DFT-PBEsol predicts that In2GaAsSb2 [P3m1, #156] (under biaxial strain of +0.75% in the (0001) plane) has an atomic volume of 30.8 Å³/atom.

DFT-PBEsol gives BaCaBiAsO6 [R3, #146] a formation enthalpy of -2.00 eV/atom.

DFT-PBEsol predicts that Sc2Co3Ga [R-3m, #166] (under 5 GPa pressure) has an average DOS within approximately ±0.2 eV of the Fermi level of 1.168 states/eV per atom.

DFT-HSE06 predicts that IrPdCuGa [F-43m, #216] ((001) biaxial strain, ε_∥ = +2%, ε_⊥ = 0) has an average DOS within approximately ±0.2 eV of the Fermi level of 0.257 states/eV per atom, an average band velocity magnitude at E_F of 7.530 10⁵ m/s, an elastic strain energy of 14.07 meV per atom and an average in-plane stress (tensile positive) of 7.962 GPa.

DFT-r2SCAN predicts that NbCo2Al3 [P4/mmm, #123] has an atomic volume of 13.0 Å³/atom.

DFT-PBEsol predicts that CaPt5Bi6 [R32, #155] has an atomic volume of 23.8 Å³/atom.

In experiments on InTe (I4/mcm), the formation enthalpy is -71.2 kJ/mol, or -0.369 eV/atom (298.15 K, direct synthesis in a calorimetric bomb). PET-OMAD-S+D3(BJ) (machine-learned potential) gives InTe (indium(II) telluride) [P-6m2, #187] a formation enthalpy of -0.21 eV/atom.

MACE-MPA-0 (machine-learned potential) predicts that CaScSe2 [P4/mmm] has a formation enthalpy of -1.74 eV/atom.

DFT-PBEsol predicts that Ge4TeSe7 [P3m1] has an atomic volume of 23.3 Å³/atom.

DFT-r2SCAN gives TlInO2 [R-3m, #166] a calculated energy gap of 1.03 eV.

HSEsol predicts that AsNO [I212121, #24] (with the lattice vectors of PNO) has a calculated energy gap of 4.24 eV.

DFT-HSE06 predicts that HfRhPdSn [F-43m, #216] (remark: without LO-TO splitting) has a top zone-centre optical mode of 155 cm-1.

DFT (LDA) predicts that B3PAsSb [Cm, #8] (-0.8% axial strain in the [100] direction) has a calculated energy gap of 0.67 eV.

Experimentally, TiO2 (P42/mnm) has a volume of 10.41 Å³/atom (diffraction). DFT-HSE06 predicts that TiO2 [C2/m] has an atomic volume of 11.6 Å³/atom.

When Lu2Sn2O7 (Fd-3m) is measured, a = 10.292 Å (experimental value quoted from Denisova et al.). DFT-r2SCAN predicts that pyrochlore lutetium stannate has an average nearest-neighbor distance ⟨d_NN⟩ of 2.095 Å, an a-axis lattice constant of 10.30 Å and a Sn-site bond length averaged over the 6 nearest neighbours of 2.044 Å.

DFT-PBEsol gives MgSr2Zn [P4/mmm, #123] a direction-averaged ρλ of 17.79 10⁻¹⁶ Ω m², an in-plane ρλ product of 17.12 10⁻¹⁶ Ω m², a ρ_0λ along c of 19.32 10⁻¹⁶ Ω m², a Hill-averaged Poisson ratio of 0.232, a polycrystalline longitudinal sound velocity of 3.601 km s⁻¹ and a S-wave velocity of the polycrystalline material of 2.128 km s⁻¹.

r2SCAN+D4 gives Mg2CdZn3Te6 [P3m1] a calculated direct gap E_g,dir of 1.721 eV.

PET-MAD-S 1.6 (machine-learned potential) predicts that InGa3BAs5 [Cm] has an atomic volume of 21.7 Å³/atom.

DFT-PBEsol predicts that Sc3GaAlN5 [I4mm, #107] (with the lattice vectors of Sc3InAlN5) (remark: without LO-TO splitting) has a top zone-centre optical mode of 707 cm-1.

SevenNet-0 (machine-learned potential) gives hexagonal MnCoGe [P63/mmc] (+3% uniaxial strain along [11-20]) an atomic volume of 12.5 Å³/atom.

BLYP+U predicts that AuCoS2 [P63/mmc, #194] has an atomic volume of 18.6 Å³/atom.

MACE-MPA-0 (machine-learned potential) predicts that FeBe3 [P4/mmm, #123] (remark: not the ground state) has an atomic volume of 8.1 Å³/atom.

DFT-r2SCAN predicts that KRb3Pt2H4 [P-4m2, #115] has an atomic volume of 26.0 Å³/atom.

DFT-r2SCAN gives HfPbSi2O8 [I-4m2] a crystal density of 7.051 g/cm^3, an average nearest-neighbor distance ⟨d_NN⟩ of 1.718 Å, an a-axis lattice constant of 6.655 Å, a unit-cell parameter c of 6.060 Å and a Pb-site bond length averaged over the 8 nearest neighbours of 2.258 Å.

SevenNet-l3i5 (machine-learned potential) gives Mg3HgTe4 [Cmmm, #65] a formation enthalpy of -0.58 eV/atom.

r2SCANh gives FrCsPtH2 [Cmcm, #63] (remark: doubtful: it includes the strain energy of another functional's geometry) an excess enthalpy over a mechanical mixture of I4/mmm Fr2PtH2 and I4/mmm Cs2PtH2 of 0.493 meV per atom.

DFT-r2SCAN predicts that Ba2AuAs [Fm-3m, #225] has an a-axis lattice constant of 7.979 Å, a crystal density of 7.147 g/cm^3, an average nearest-neighbor distance ⟨d_NN⟩ of 3.455 Å and a minimum pair distance r_min around Au sites of 3.455 Å.

DFT-r2SCAN gives Y3Al2InN6 [C2/m] a hole effective mass (harmonic mean over directions) of 0.593 mₑ.

optB86b-vdW predicts that HfSnS3Te [P3m1, #156] (remark: doubtful: it includes the strain energy of another functional's geometry) has a formation enthalpy of -0.97 eV/atom.

DFT-HSE06 gives Pb2MnO2Cl2 [I4/mmm, #139] (remark: doubtful: it includes the strain energy of another functional's geometry) a formation enthalpy of -1.31 eV/atom.

DFT-r2SCAN gives CaCo2O6 [P-31m] (+1.5% uniaxial strain along [11-20]) an atomic volume of 11.2 Å³/atom.

When SiO2 (P42/mnm) is measured, the optical gap is 8.75 eV (single crystal, 290 K, optical absorption threshold). EV93 predicts that alpha-quartz SiO2 [P3221] has a calculated direct gap E_g,dir of 6.731 eV.